Simulation summary

Task: estimate the GGA-PBEsol result for Hf2GeTiO8 [P-42m].
Answer: volume 10.1 Å³/atom

Task: estimate the GGA-PBE result for Fe5NiO8 [R-3m] (+1% biaxial strain in the (0001) plane) (remark: not the ground state).
Answer: strain normal to the (0001) plane -0.830 %

Q: What does AM05 give for double perovskite strontium copper tungstate (remark: doubtful)?
A: The density of states within about 0.2 eV of the Fermi level is 0.168 states/eV per atom and the spin polarisation near the Fermi level is 13.13 %.

Q: What does r2SCAN+rVV10 give for Pb2ZrTiO6 [Pmm2] (started as Pmm2) (remark: doubtful)?
A: The mean electron effective mass is 1.09 m_e.

Q: What does r2SCAN+D3(BJ) give for ordered InSe₀.₆₂₅S₀.₃₇₅ [#8]?
A: The lattice constant a is 34.23 Å, the lattice constant b is 3.965 Å, the lattice constant c is 6.863 Å, the density is 5.127 g/cm³, the mean distance to the nearest neighbour is 2.577 Å and the β of the conventional cell is 101.3 °.

Task: estimate the GGA-PBEsol result for Cd₃BN₃ [#123] (cell parameters taken from Mn₃BN₃).
Answer: density of states within about 0.2 eV of the Fermi level 0.101 states/eV per atom

Q: What does GGA-PBEsol give for α-germanium nitride (remark: without LO-TO splitting)?
A: The highest zone-center phonon frequency is 876 cm-1.
As measured, Ge3N4 (Fd-3m) has a highest zone-centre phonon of 856 cm⁻¹ (powder, Raman spectroscopy).

Task: estimate the RPBE result for La₂NiAlO₆ [#12] (remark: doubtful: it includes the strain energy of another functional's geometry).
Answer: formation energy -2.58 eV/atom